Computed values

[LDA] ordered Si0.75Ge0.25O2 (space group #71): formation energy = -2.88 eV per atom
[SCAN] Ge2Si (space group #12), Si-site Al, 25% Al: calculated widest gap near the Fermi level = 0.428 eV, calculated gap between filled and empty levels = 0.000 eV
[PBE] A15 Mo3Ga (space group #223): lattice constant a = 4.960 Å [expt.: a = 4.938 Å (2 K, diffraction)]
[r2SCAN+rVV10] delafossite PtCoO2 (remark: doubtful: it includes the strain energy of another functional's geometry): formation energy = -1.14 eV per atom
[AM05] IGZO (InGaZnO4) (space group #160): calculated widest gap near the Fermi level = 1.167 eV, calculated gap between filled and empty levels = 1.167 eV [expt.: InGaZnO4 (R-3m): band gap = 3.5 eV (single crystal)]
[PBE0@PBE] HfSSe (space group #160), two-dimensional structure, 1 layer: calculated smallest direct gap = 2.832 eV
[PBE+D3] 2H-tin(IV) sulfide (space group #164), two-dimensional structure, 1 layer: ionization potential = 7.09 eV [expt.: SnS2 (P-3m1): ionisation energy = 6.44 eV (single crystal, 300 K, slight surface contamination, possible band bending, XPS)]
[revTPSS] hafnium orthosilicate (HfSiO4) (space group #113), (100) facet, 9.0 Å film: ionization potential = 7.37 eV